{"formula": "hexagonal CoIn8", "sg": "P-62m", "case": "(0001) in-plane biaxial strain of -1.5%", "xc": "PBEsol+DMFT", "maximum PM-phase persistent d-shell moment [μB]": 0.188, "largest equal-time local magnetic moment of any d shell [μB]": 1.370, "mass enhancement m*/m": 1.175}
{"formula": "Sb2SeS2", "case": "sheet, -1.5% biaxial strain in its plane", "xc": "r²SCAN", "⟨dNN⟩ [Å]": 2.523, "thickness excluding van der Waals radii [Å]": 5.391, "minimum distance from Sb to its nearest neighbors [Å]": 2.426, "longest Sb bond length in the first coordination shell [Å]": 3.181}
{"formula": "cubic Kr (krypton)", "sg": "Fm-3m", "case": "at 4.5 GPa", "observed": "Kr (solid, Fm-3m) at ambient pressure: band gap 11.6 eV (single crystal)", "xc": "BEEF-vdW", "calculated min. direct gap [eV]": 7.878}
{"formula": "1T-niobium diselenide", "sg": "P-3m1", "observed": "NbSe2 (P63/mmc): bulk modulus 41 GPa", "xc": "GFN1-xTB (tight binding)", "bulk modulus B0 [GPa]": 71}
{"formula": "orthorhombic Ga4AlAs3Sb2", "sg": "Imm2", "case": "at 1 GPa", "xc": "LAK", "calculated min. direct gap [eV]": 0.997}
{"formula": "CdZnSiO4", "sg": "P2/m", "xc": "MACE-MPA-0 (machine-learned potential)", "lowest zone-center optical phonon frequency (negative if imaginary) [cm^-1]": 71.84}
{"formula": "La3YAu4Pb4", "sg": "C2/m", "xc": "r²SCAN", "calculated band gap [eV]": 0.0}
{"formula": "tetragonal UCu2Si2", "sg": "I4/mmm", "observed": "ordered moment 2 μB (for U, neutron powder diffraction)", "xc": "GGA-PBEsol", "mean density of states in a window of roughly ±0.4 eV centred on EF [states/eV per atom]": 1.284, "max. atomic spin moment ms [μB]": 2.008}
{"formula": "rhombohedral LuSc3O6", "sg": "R-3", "xc": "HSE", "calculated density [g/cm3]": 5.183, "⟨dNN⟩ [Å]": 2.079, "cell length a [Å]": 5.504, "length of lattice vector c [Å]": 14.87, "Lu-site bond length averaged over the 6 nearest neighbours [Å]": 2.229}
{"formula": "monoclinic In5Ga3Se8", "sg": "Pm", "xc": "evGW@r²SCAN", "calculated band gap [eV]": 1.2}
{"formula": "tetragonal Ni2CoCuIn8", "sg": "P422", "xc": "GGA-PBEsol", "average volume per atom [Å³/atom]": 18}
{"formula": "BaSrRu2O6", "sg": "Imm2", "case": "-0.75% uniaxial strain along [001]", "xc": "HSE", "max. atomic spin moment ms [μB]": 1.409}